Computed values

BrCl₄Cs₂OTa (I4mm, no. 107) | r²SCAN+D3(BJ)-ATM | computed Eg^dir 2.667 eV
AlAs₅In₄ (R3m, no. 160) | r2SCAN meta-GGA | lowest zone-centre optic mode frequency (negative when imaginary) 33.84 cm^-1
Pd₃S₂ (R32, no. 155) | r2SCAN meta-GGA | atomic volume 17.2 A^3/atom
Au2SiSb (R-3m), on the lattice of Au2GeSb | DFT (PBEsol) | in-plane ρ0 × λ (⊥ c) 8.166 10⁻¹⁶ Ω m² | c-axis resistivity–mean free path product 9.462 10⁻¹⁶ Ω m²
Na₂PRb (Fm3̄m, no. 225) | DFT (PBEsol) | lowest zone-centre optic mode frequency (negative when imaginary) 105.5 cm^-1 | signed birefringence (nε − nω) 0.000
B₆GaMn₂ (R3̄m, no. 166) | r2SCAN meta-GGA | theoretical density 5.140 g/cm3 | avg. NN distance rNN 1.959 angstrom | cell length a 5.212 angstrom | length of lattice vector c 10.07 angstrom | average distance from the Mn site to its 12 nearest neighbors 2.415 angstrom
Ba2IrNiO6 (Fm-3m), +3% biaxial strain in the (001) plane, other dimensions held | r²SCAN+rVV10 | largest local magnetic moment (spin contribution) 1.756 Bohr magnetons | strain energy 21.97 meV/atom | average in-plane stress (tensile positive) 8.377 GPa
Ag₂Al₄CuIr (P3m1, no. 156) | DFT (PBEsol) | B0 132 GPa
Au₂CaGaMg (I4̄m2, no. 119) | DFT (PBEsol) | lowest zone-centre optic mode frequency (negative when imaginary) 60.88 cm^-1 | 300 K lattice-scattering resistivity in the basal plane 14.90 μΩ cm | e-ph resistivity at 300 K (I ∥ c) 16.32 μΩ cm | electron-phonon coupling strength λ 0.447 | electronic mean free path ℓ at 300 K 7.808 nm
GeSi₃W₂ (C2, no. 5) | optB88-vdW | average DOS within approximately ±0.2 eV of the Fermi level 0.371 states/eV per atom
C₂GaV₃ (P6₃/mmc, no. 194) | r2SCAN meta-GGA | E_f -0.64 eV/atom
Ni₂SnZr₂ (Cmmm, no. 65), (010) biaxial strain, ε = +1.5% | r2SCAN meta-GGA | distance from nickel to the furthest atom in its first coordination sphere 2.742 angstrom | (010) out-of-plane strain -0.976 %
AlCs₂Te₄V (C2, no. 5) | optPBE-vdW (remark: doubtful) | effective mass of electrons 1.96 m0
AsN₂SZr₄ (P6̄m2, no. 187) | DFT (PBEsol) | lowest zone-centre optic mode frequency (negative when imaginary) 107.2 cm^-1 | 300 K lattice-scattering resistivity in the basal plane 21.50 μΩ cm | e-ph resistivity at 300 K (I ∥ c) 37.06 μΩ cm | electron-phonon coupling strength λ 0.449 | electronic mean free path ℓ at 300 K 6.504 nm
Ga₂SSe₂ (Cm, no. 8), -4.5% (100) biaxial strain, out-of-plane dimension fixed | rVV10 | strain energy 42.95 meV/atom | average in-plane stress (tensile positive) -7.268 GPa
BaCaCdS₃ (Cmcm, no. 63) | r²SCAN+D3(BJ) (remark: doubtful: it includes the strain energy of another functional's geometry) | E_f -1.94 eV/atom
HfIr₂Sc₂ (P3̄m1, no. 164), uniaxially strained by +1.5% along [112̄0] | PET-MAD-S 1.6 (machine-learned potential) | atomic volume 19.9 A^3/atom
BeHg₄SSe₄ (R3m, no. 160) | MACE-MPA-0 (machine-learned potential) | E_f -0.23 eV/atom
AgBaLaS₃ (Cmcm, no. 63), uniaxially strained by -3% along [001] | HSE06 hybrid DFT | distance from sulfur to the furthest atom in its first coordination sphere 3.135 angstrom | mean strain normal to the load axis 0.729 %
SrPbSe2 (P4/mmm) | DFT (PBEsol) | direction-averaged hole mass mh (harmonic mean) 0.128 m0 | isotropic shear modulus μ (Hill approximation) 27.22 GPa | Hill Young's modulus EH 69.07 GPa | VRH Poisson's ratio 0.269 | aggregate compressional wave velocity VP 3.647 km/s
TiY₄Zn₆Zr (C2/m, no. 12) | HSE06 hybrid DFT | computed band-gap energy 0.00 eV
RbKLi2Te2 (P4mm) | PET-OMat-S+D3(BJ) (machine-learned potential) | stiffness matrix element C44 9.41 GPa | VRH Poisson's ratio 0.251 | aggregate compressional wave velocity VP 3.249 km/s | polycrystalline transverse sound velocity 1.873 km/s | θD^el 200.0 K
beta-AlPt | vdW-DF3-opt2 | atomic volume 14.5 A^3/atom
cubic double perovskite AlO₆Sr₂Ta, (110) biaxial strain, ε = +1% | r²SCANh | computed band-gap energy 4.93 eV
AlGaN₂ (P4/mmm, no. 123) | v2-sregTM | computed band-gap energy 1.52 eV
LaO₆PbSrTa (Cm, no. 8) | r2SCAN meta-GGA (remark: doubtful) | direction-averaged hole mass mh (harmonic mean) 2.147 m0
1T-MnSe₂ | BEEF-vdW (remark: doubtful: it relaxed to a cell whose proportions differ from the given one's by over 8%) | E_f -0.48 eV/atom; vs experiment: MnSe2 (Pa-3): formation enthalpy -180.5 kJ/mol, or -0.62359 eV/atom (298 K)
AgGaSi₅ (P4/mmm, no. 123), using the AgGaAl₅ cell parameters | HISS+SOC | computed band-gap energy 0.00 eV
NaCaP (P-62m) | DFT (PBEsol) | computed band-gap energy 1.28 eV
C₂N₂NbV₃ (Pmm2, no. 25) | r²SCAN-L | net magnetic moment μ 0.12 μ_B/atom
B₄Nb₃ (Immm, no. 71) | PET-OMat-S (machine-learned potential) | atomic volume 10.6 A^3/atom; vs experiment: volume 10.97 Å³/atom (diffraction)
Mg₃PbSeTe₃ (Pmm2, no. 25) | AM05 | atomic volume 35.0 A^3/atom